Calculated properties

Compound, Symmetry, Functional, Volume [Å³/atom], experiment
Bi4MgO8, P-1, r²SCAN, 15.2, -
Mn2O7Y2, No. 227, r2SCAN+U, 11.1, volume = 11.03 Å³/atom (diffraction)
F9K2Nb3, No. 12, r²SCAN, 16.2, -
D03 Ta3W, -, r²SCAN, 17.4, -
barium selenite (BaSeO3), No. 11, HSE06, 17.7, -
Al7Ti3, No. 65, r²SCAN, 15.6, -
silver metagermanate (Ag2GeO3), No. 19, r2SCAN+rVV10, 14.1, -
Co16Ge8MoTi7, No. 225, r²SCAN, 12.3, -
Ag2CdS2SiTe2, No. 5, r2SCAN+rVV10, 25.9, -
HfMoNi6, No. 187, r²SCAN, 12.1, -
SbTe4Y5, No. 139, r²SCAN, 29.5, -
ordered Sn0.875Si0.125O2, No. 71, r²SCAN, 11.5, -
ordered Ta0.25Nb0.75VO5, No. 6, r2SCAN+rVV10, 16.4, -
Ru3Sn2Ti2, No. 160, r²SCAN, 17.0, -
VGe2, P6222, PBEsol, 14.2, -
Fe6AlGe, P4/mmm, r²SCAN, 12.1, -